Simulation summary

In5AlSb6 in Pmm2 | r2SCAN0 | calculated minimum vertical band gap 1.293 eV
SrZnInAl2 in Imm2, same cell size and shape as SrZnInGa2 | rSCAN | calculated band-gap energy 0.0 eV
CsMgSbBr6 in P312 | PBEsol | elastic stiffness constant C33 14.45 GPa | elastic stiffness constant C44 5.19 GPa | Poisson's ratio (Hill) 0.341 | aggregate compressional wave velocity V_P 2.334 km/s | transverse wave speed c_T in a polycrystalline solid 1.147 km/s | Debye temperature from elastic constants 113.3 K
Al3PAsSb in P3m1 | LDA | calculated minimum vertical band gap 0.747 eV
K2Li2ThS4 in C2/m | PBEsol | V/N 24 Å³ per atom
Ag4LiI5 in R-3m | MACE-MPA-0 (machine-learned potential) (remark: without LO-TO splitting) | highest optical phonon frequency at Γ 209 cm-1
BaYSe2F in P4/mmm, -3% biaxial strain in (001), no Poisson relaxation | PBEsol | strain-induced change in total energy 25.60 meV per atom | average in-plane normal stress (+ tensile, − compressive) -5.592 GPa
Ti3Mo3Ge2Si in P-62m | mBEEF | electronic density of states near the Fermi level (within about 0.2 eV) 0.763 states/eV per atom
hafnium germanate in I41/amd | PET-OMat-S (machine-learned potential) | compression modulus 201 GPa; vs experiment: HfGeO4 (I41/a): bulk modulus 242 GPa (high-pressure angle-dispersive powder X-ray diffraction)
ZrTiTe4 in P2/m, under biaxial strain of +1.2% in the (100) plane | LDA | electronic density of states near the Fermi level (within about 0.2 eV) 0.348 states/eV per atom | strain-induced change in total energy 2.256 meV per atom | average in-plane normal stress (+ tensile, − compressive) 1.169 GPa
Cu2TeF6 in P-31m | PBEsol | reciprocal of the direction-averaged inverse hole effective mass 2.035 m_e
La2AuAg3 in Pmm2, P = 4 GPa | OFR2 | V/N 22 Å³ per atom
C40 chromium disilicide, P = 5 GPa | GW (G0W0@r2SCAN) | calculated band-gap energy 0.5 eV; vs experiment: CrSi2 (C40, P6222) at ambient pressure: band gap 0.35 eV (thermal gap, resistivity and Hall effect)
CuAl3As2Se2 in P-4m2 | r2SCAN | reciprocal of the direction-averaged inverse hole effective mass 0.499 m_e
chalcopyrite AgGaS2 in I-42d, +3% biaxial strain in the (110) plane, other dimensions held | HSE06 | calculated minimum vertical band gap 2.070 eV | strain-induced change in total energy 16.63 meV per atom | average in-plane normal stress (+ tensile, − compressive) 3.805 GPa; vs experiment: unstrained AgGaS2 (I-42d): band gap 2.73 eV
Cd2Mn2SeTe3 in P3m1, same cell size and shape as Cd2Zn2SeTe3 | r2SCAN (remark: without LO-TO splitting) | highest optical phonon frequency at Γ 214 cm-1
Ba2PbSnSe3S in Pm | PBEsol | V/N 31 Å³ per atom
InGa3As2Sb2 in Amm2, P = 2 GPa | PBEsol | frequency of the lowest Γ-point optical mode (negative values denote imaginary frequencies) 34.63 cm-1
γ'-molybdenum monocarbide, P = 4 GPa | LDA | electronic density of states near the Fermi level (within about 0.2 eV) 0.349 states/eV per atom
Mg3Hf5ZrN3 in Cm | PET-OMAD-S (machine-learned potential) | Debye temperature from elastic constants 337.5 K
SrMnRhAs2 in F222 | WC | electronic density of states near the Fermi level (within about 0.4 eV) 0.584 states/eV per atom | largest atomic spin magnetic moment 2.176 μ_B
AgZnAlTe3 in Cm | r2SCAN0 | calculated band-gap energy 2.4 eV
NiCo4 in I4/m | SevenNet-0 (machine-learned potential) | V/N 11 Å³ per atom
La2IrTe in R-3m | optB88-vdW (remark: without LO-TO splitting) | highest optical phonon frequency at Γ 150 cm-1